Simulation summary

Ti-Zn compound Ti<sub>3</sub>Zn in Pmm2, no. 25, (001)-plane biaxial strain: +0.75%
functional: LDA (VWN)
density of states N(E) averaged over approximately E<sub>F</sub> ± 0.2 eV: 1.062 states/eV per atom
average v<sub>F</sub>: 1.502 10⁵ m/s

zirconium tantalum nitride ZrTaN<sub>2</sub> in P-6m2, no. 187, at 2 gigapascals
functional: LAK
density of states N(E) averaged over approximately E<sub>F</sub> ± 0.2 eV: 0.359 states/eV per atom
average v<sub>F</sub>: 4.580 10⁵ m/s

molybdenum vanadium sulfide MoVS<sub>4</sub> in P-6m2, no. 187, -1% [1-100] uniaxial strain
functional: DFT (PBEsol)
density of states N(E) averaged over approximately E<sub>F</sub> ± 0.2 eV: 0.346 states/eV per atom
degree of spin polarisation around E<sub>F</sub>: -30.46 %
maximum atom-resolved spin moment: 0.685 μ_B

Ag-Cu-Sn compound Ag<sub>3</sub>Cu<sub>3</sub>Sn<sub>2</sub> in Pmm2, no. 25
functional: DFT (LDA)
density of states N(E) averaged over approximately E<sub>F</sub> ± 0.2 eV: 0.291 states/eV per atom

Si2CGe in P-4m2
functional: DFT (PBE)
density of states N(E) averaged over approximately E<sub>F</sub> ± 0.2 eV: 0.218 states/eV per atom
average v<sub>F</sub>: 5.088 10⁵ m/s

Ca-Sr compound Ca<sub>3</sub>Sr in Pm-3m, no. 221
functional: SCAN
remark: doubtful
density of states N(E) averaged over approximately E<sub>F</sub> ± 0.2 eV: 1.273 states/eV per atom
average v<sub>F</sub>: 3.697 10⁵ m/s

L12 PdCu<sub>3</sub> in Pm-3m, no. 221
functional: DFT (PBEsol)
density of states N(E) averaged over approximately E<sub>F</sub> ± 0.2 eV: 0.383 states/eV per atom
average v<sub>F</sub>: 6.207 10⁵ m/s

NbSiAs in P4/nmm, no. 129
functional: DFT (PBE)
density of states N(E) averaged over approximately E<sub>F</sub> ± 0.2 eV: 0.211 states/eV per atom

BaFeO3 in P63/mmc
functional: DFT (r2SCAN)
density of states N(E) averaged over approximately E<sub>F</sub> ± 0.2 eV: 0.293 states/eV per atom
degree of spin polarisation around E<sub>F</sub>: -100 %
maximum atom-resolved spin moment: 1.733 μ_B

Ni-Fe compound Ni<sub>3</sub>Fe in R-3m, no. 166
functional: DFT (PBE)
density of states N(E) averaged over approximately E<sub>F</sub> ± 0.2 eV: 1.163 states/eV per atom
average v<sub>F</sub>: 2.777 10⁵ m/s
degree of spin polarisation around E<sub>F</sub>: -68.80 %
maximum atom-resolved spin moment: 2.465 μ_B
observed: Ni3Fe (Pm-3m): ordered moment = 2.75 μB (for Fe, neutron diffraction)

WZrS3Se in P3m1, +2.4% biaxial strain in the (0001) plane, other dimensions held
functional: PBE+D3(BJ)
remark: doubtful
density of states N(E) averaged over approximately E<sub>F</sub> ± 0.2 eV: 0.240 states/eV per atom

GeSiCSn in R3m, no. 160
functional: DFT (LDA)
density of states N(E) averaged over approximately E<sub>F</sub> ± 0.2 eV: 0.195 states/eV per atom

WMoCuAl5 in P4/mmm, +1.5% shear strain between [110] and [001]
functional: DFT (LDA)
density of states N(E) averaged over approximately E<sub>F</sub> ± 0.2 eV: 0.119 states/eV per atom

hafnium zirconium silicide HfZr<sub>3</sub>Si<sub>4</sub> in Pm, no. 6
functional: DFT (PBE)
density of states N(E) averaged over approximately E<sub>F</sub> ± 0.2 eV: 0.252 states/eV per atom

Ru-Ir compound RuIr in P4/mmm, no. 123
functional: DFT (PBEsol)
density of states N(E) averaged over approximately E<sub>F</sub> ± 0.2 eV: 0.893 states/eV per atom
average v<sub>F</sub>: 6.964 10⁵ m/s

Ir-Pb compound IrPb in Pm-3m, no. 221
functional: DFT (PBEsol)
density of states N(E) averaged over approximately E<sub>F</sub> ± 0.2 eV: 1.337 states/eV per atom
average v<sub>F</sub>: 3.592 10⁵ m/s
relative energy E<sub>rel</sub> (reference: P6/mmm structure): 294.4 meV atom⁻¹